compound  space group  theory  result  measured
monoclinic zirconium triselenide  P2₁/m  DFT (PBEsol)  a-axis lattice constant 5.345 Å; b-axis lattice constant 3.720 Å; cell parameter along the c axis 9.497 Å; angle β between lattice vectors a and c 97.17 °  a = 5.415, b = 3.753, c = 9.473 Å (295 K, powder X-ray diffraction, on the paper's own axes)
C-type lutetium(III) oxide  -  r2SCAN+rVV10  elastic stiffness coefficient c33 251 GPa; elastic stiffness coefficient c44 83.7 GPa; elastic stiffness coefficient c66 83.7 GPa  -